Si5CGe4 in Cm, monoclinic by r2SCAN meta-GGA -> calculated max. energy gap near E_F 0.256 eV
GeSiO4 in C2221, orthorhombic by MACE-MPA-0 (machine-learned potential) -> ΔE_f -2.38 eV atom⁻¹
TiSnSe4 in Pmn21, orthorhombic, two-dimensional (2D) nanosheet, 4-layer stack by r2SCAN meta-GGA -> calculated band gap 0.00 eV
(11-20)-oriented TlBiSe2 surface in R-3m, rhombohedral, 8.6-Å-thick slab by HSE03 -> CBM depth below vacuum 3.42 eV
tetragonal SrTiO3 by HSE06 hybrid DFT -> calculated max. energy gap near E_F 3.347 eV, calculated HOMO-LUMO gap 3.347 eV [measured: band gap 3.26 eV (perovskite, single crystal, 3 K, optical absorption)]
InGa2AlO6 in R3, rhombohedral by DFT-LDA -> calculated max. energy gap near E_F 2.567 eV, calculated HOMO-LUMO gap 2.567 eV
Zn5S3Se2 in R3m, rhombohedral by DFT (PBE) (remark: doubtful: it includes the strain energy of another functional's geometry) -> ΔE_f -0.74 eV atom⁻¹
MgZnO2 in R-3m, rhombohedral, neutral vacant oxygen site, 64-atom host supercell, chemical potentials taken from the elemental phases by SevenNet-l3i5 (machine-learned potential) -> energy of formation 5.10 eV